HSE run on MgScNO (P4/mmm) finished: Voigt–Reuss–Hill shear modulus = 147.7 GPa, Young's modulus (Voigt–Reuss–Hill average) = 352.0 GPa, C11 = 398.4 GPa, C12 = 60.65 GPa, C13 = 109.2 GPa, C33 = 357.9 GPa
r²SCAN run on HfZrSi4 (hafnium zirconium silicide) (P-1, #2) finished: average distance d_avg from Zr to the 10 nearest atoms = 2.799 angstrom
rev-vdW-DF2 run on intermetallic SrCa3Zn2 (P4mm, #99) finished: density of states within about 0.4 eV of the Fermi energy = 0.849 states/eV per atom
HSE run on Ba2 Br2 C1 N2 (C2/m, #12), S dopant on a Br site, 1 in 8 finished: lattice parameter along the a axis = 10.31 angstrom, b = 4.649 angstrom, c-axis lattice parameter = 7.893 angstrom, mean dopant-site bond length (CN = 14) = 3.720 angstrom, relative change in volume per atom = -0.434 %
PET-OMat-S (machine-learned potential) run on intermetallic TiNbMoAl (P4mm, #99) (remark: without LO-TO splitting) finished: top zone-centre optical mode = 292 1/cm
r2SCAN+D4+SOC run on indium(II) telluride (InTe) (R-3m, #166), sheet, 2 layers finished: calculated band-gap energy = 1.23 eV [experiment: InTe (P63/mmc): band gap = 1.8 eV (film, 2 layers, scanning tunnelling spectroscopy)]
GGA-PBEsol run on Ga2 Se2 Sr1 Te2 (Cccm, #66), neutral vacant Ga site, 28-atom cell (remark: doubtful) finished: total spin magnetic moment of the cell = 0.495 μ_B, maximum spin magnetic moment on a single atom = 0.087 μ_B
HISS run on V2W5 (C2/m), (001) surface, 20.6 Å film finished: calculated band-gap energy = 0.00 eV
r²SCAN run on intermetallic Fe2Au4Pd3 (C2/m, #12) finished: formation energy from the elements = -0.08 eV atom⁻¹
HSE run on TiCrC (titanium chromium carbide) (P-62m, #189) (remark: doubtful) finished: maximum spin magnetic moment on a single atom = 1.909 μ_B
r²SCAN run on Nb5Cu4Si4 (niobium copper silicide) (I4/m, #87) finished: density of states within about 0.4 eV of the Fermi energy = 0.313 states/eV per atom
r2SCAN+SOC run on CaY2HfP4 (P2/m), neutral Y vacancy (site 2 of 2), 32-atom cell, from the pure elements (remark: doubtful: it includes the strain energy of another functional's geometry) finished: formation energy E_f = 7.69 eV